First-principles data

Compound	Symmetry	experiment	Theory	Result
Cs3Pr2TmS6	C2/m	-	r2SCAN+rVV10	conduction-band density-of-states effective mass 1.2 mₑ; conduction-band effective DOS at 300 K 3.2e+19 per cm³; E_CB2 − E_CB1 0.50 eV; hole eff. mass 1.1 mₑ; density-of-states mass md* for holes 2.0 mₑ; VB effective density of states at 300 K 6.8e+19 per cm³
VNi5Ga4	P4/mmm	-	r²SCAN	magnetic moment 0.21 Bohr magnetons per atom
Ca3Cu8Zn	R3m	-	r²SCAN	L* 83; a* value 0.00; CIELAB b* 10; metric chroma C*ab 10
KCu2ICl2	P21/m	-	r2SCAN+rVV10	computed band gap 2.47 eV
Cs3LaAc2Te6	C2/m	-	r2SCAN+rVV10	formation energy per atom -1.77 eV atom⁻¹
MgZrCu	P-62m	-	r²SCAN	mean net atomic charge of Mg from Bader analysis 1.47 e; mean net atomic charge of Zr from Bader analysis 1.04 e; mean net atomic charge of Cu from Bader analysis -2.51 e
RbMnVI6	C2	-	r2SCAN+U+rVV10	conduction-band density-of-states effective mass 3.9 mₑ; conduction-band effective DOS at 300 K 2e+20 per cm³; energy separation to the next conduction band of the same spin 0.98 eV; energy separation to the opposite-spin conduction band minimum 1.38 eV; hole eff. mass 3.0 mₑ; density-of-states mass md* for holes 2.2 mₑ
Mn2(SO4)(OH)2	C2/c	-	r2SCAN+U shifted to the HSE06 gap	direct optical absorption onset E_onset at 1 μm⁻¹ 5.78 eV; computed absorption onset relative to the band gap 0.93 eV; direct optical absorption onset E_onset at 10 μm⁻¹ 6.46 eV; α_dir(589 nm) 0.00 per μm; maximum theoretical PV efficiency for a 0.5-micrometer-thick absorber (direct absorption only) 0.0 %
Tl2InNpS4	P2/m	-	r2SCAN+rVV10	computed band gap 0.00 eV
C12H28Cl2CuN4O2	P-1	-	r2SCAN+rVV10	formation energy per atom -0.27 eV atom⁻¹
TiSe2	P-3c1	TiSe2 (P-3c1): band gap = 0.11 eV (film, 2 layers, 10 K, ARPES), band gap = 0.09 eV (film, 3 layers, 10 K, ARPES)	HSE	computed Eg^dir 0.24 eV; computed Eg (with SOC) 0.13 eV; computed lowest direct bandgap including spin-orbit interaction 0.14 eV
BaSr5S6	C2/m	-	r2SCAN+rVV10	elastic stiffness constant C11 95.4 GPa; elastic stiffness constant C12 27.1 GPa; elastic stiffness constant C13 35.8 GPa; elastic stiffness constant C22 95.3 GPa; elastic stiffness constant C23 35.7 GPa; elastic stiffness constant C33 86.5 GPa
InPTe4	P-42c	-	r2SCAN+rVV10	hydrostatic pressure coefficient of the energy gap -317 meV/GPa; computed change in band gap per unit volumetric strain 4.84 eV; computed direct band gap deformation potential ∂Eg,dir/∂ln V 5.86 eV; bulk modulus of elasticity 15.3 GPa
TiW7	R-3m	-	r²SCAN	Vzz at the Ti nucleus 1.21 ×10²¹ V/m²; titanium electric field gradient (EFG) asymmetry parameter 0.00; magnitude of the Ti quadrupole coupling constant 7.24 MHz; Ti NQR frequency ν_NQR (highest line) 1.55 MHz
Ni2Mn3O8	C2/m	-	r2SCAN+U	mean Ni Bader volume 9.4 Å³; mean Mn Bader volume 6.6 Å³; mean O Bader volume 11.4 Å³
Ba2AgO2F2	I4/mmm	-	r²SCAN	V/N 18.0 Å3/atom
BaIrAsF	P4/nmm	-	r²SCAN	Vzz at the Ba nucleus -8.26 ×10²¹ V/m²; barium electric field gradient (EFG) asymmetry parameter 0.00; magnitude of the Ba quadrupole coupling constant 47.1 MHz; Ba NQR frequency ν_NQR (highest line) 23.6 MHz; Vzz at the As nucleus -7.46 ×10²¹ V/m²; arsenic electric field gradient (EFG) asymmetry parameter 0.00
Cu2C3N3H5I2	P-1	-	r2SCAN+rVV10	first-neighbor distance r(C–H) 1.08 Å; minimum N–N interatomic distance 1.32 Å; first-neighbor distance r(Cu–N) 2.00 Å; first-neighbor distance r(Cu–I) 2.59 Å
clinopyroxene LiGe2VO6	-	-	r2SCAN+U	elastic stiffness constant C44 57.9 GPa; elastic stiffness constant C55 50.0 GPa; elastic stiffness constant C66 71.8 GPa; elastic stiffness constant C15 5.1 GPa; elastic stiffness constant C25 13.5 GPa; elastic stiffness constant C35 9.0 GPa
La2W2N5	P4/mmm	-	r²SCAN	V/N 13.6 Å3/atom
HfTiMoRh	P4mm	-	r²SCAN	first-neighbor distance r(Ti–Mo) 2.70 Å; first-neighbor distance r(Ti–Rh) 2.77 Å; first-neighbor distance r(Hf–Rh) 2.79 Å
Ag4Bi3GeTe8	R-3m	-	r2SCAN+rVV10	magnitude of the Ge quadrupole coupling constant 2.01 MHz; Ge NQR frequency ν_NQR (highest line) 0.334 MHz
Ca3Ga4Ge4	C2/m	-	r²SCAN	plasma energy 3.32 eV; √⟨v_F²⟩ 5.92 ×10⁵ m/s; ρ0λ product 29.5 ×10⁻¹⁶ Ω m²; lowest plasma frequency ωp 2.28 eV; max. plasma freq. 4.24 eV; product of resistivity and electron mean free path along the most favourable axis 21.3 ×10⁻¹⁶ Ω m²
PrMnSi2	Cmcm	-	r²SCAN	minimum Si–Si interatomic distance 2.38 Å; first-neighbor distance r(Mn–Si) 2.46 Å; first-neighbor distance r(Pr–Si) 3.15 Å
Fe3GaC	R-3m	-	r²SCAN	L* 71; a* value 0.00; CIELAB b* 0.00; metric chroma C*ab 0.00
Ca2TaWO6	P21/c	-	r2SCAN+U	elastic stiffness constant C46 -8.7 GPa
Sc3TaNb2C6	C2/m	-	r²SCAN	elastic stiffness constant C46 14.2 GPa
PrSc3(BO3)4	C2/c	-	r²SCAN	mean Pr Bader volume 17.4 Å³; mean Sc Bader volume 8.4 Å³; mean B Bader volume 1.5 Å³; mean O Bader volume 14.4 Å³
HfGa2Ge	I4/mmm	-	r²SCAN	imaginary part of the interband dielectric function at 0.5 eV 50; imaginary part of the interband dielectric function at 0.75 eV 42; imaginary part of the interband dielectric function at 1 eV 29; imaginary part of the interband dielectric function at 1.25 eV 29; imaginary part of the interband dielectric function at 1.5 eV 32; imaginary part of the interband dielectric function at 2 eV 35
SrTeSe3	Pnma	-	HSE	computed band gap 0.35 eV
BeZnGe2As4	I-42m	-	r²SCAN	Vzz at the As nucleus -21.7 ×10²¹ V/m²; arsenic electric field gradient (EFG) asymmetry parameter 0.63; magnitude of the As quadrupole coupling constant 164 MHz; As NQR frequency ν_NQR (highest line) 87.0 MHz
FrRhF4	C2/c	-	r²SCAN	formation energy per atom -2.23 eV atom⁻¹